Calculated properties

compound; space group; system; theory; remark; highest zone-center phonon frequency [cm⁻¹]; experiment
tetragonal GeSb2Se4; I-4m2; -; PET-MAD-S 1.6 (machine-learned potential); without LO-TO splitting; 138; -
tetragonal MgGeSi2N4; I-4; -; PET-OMat-S (machine-learned potential); without LO-TO splitting; 870; -
tetragonal BaPbTi2O6; P4mm; -; PBE; without LO-TO splitting; 737; -
hafnium disulphide; -; 2D form, under an in-plane biaxial strain of -1.5%; PET-OMat-S (machine-learned potential); without LO-TO splitting; 322; -
WSSe; -; sheet; Stillinger-Weber (force field); without LO-TO splitting; 483; -
rhombohedral CdIn4As4Te; R3m; -; MACE-MPA-0 (machine-learned potential); without LO-TO splitting; 212; -
ScCuOTe; Pmm2; +1% biaxial strain in the (001) plane; PBEsol; without LO-TO splitting; 390; -
cubic ordered Zn0.25Cd0.75Te; P-43m; -3.6% uniaxial strain parallel to [110]; bond-order (force field); without LO-TO splitting; 226; -
trigonal AlBNP; P3m1; lattice fixed to that of GaBNP; PBE; without LO-TO splitting; 796; -
trigonal ordered Sn0.5Si0.5C; P3m1; -; MACE-MPA-0 (machine-learned potential); without LO-TO splitting; 935; -
cubic TaNiSi; F-43m; -; PBEsol; without LO-TO splitting; 310; -
pyrite iron(II) disulfide; -; -; PET-OMat-S (machine-learned potential); without LO-TO splitting; 428; highest zone-centre phonon = 430 cm⁻¹ (pyrite, cubic, single crystal, 300 K, micro-Raman)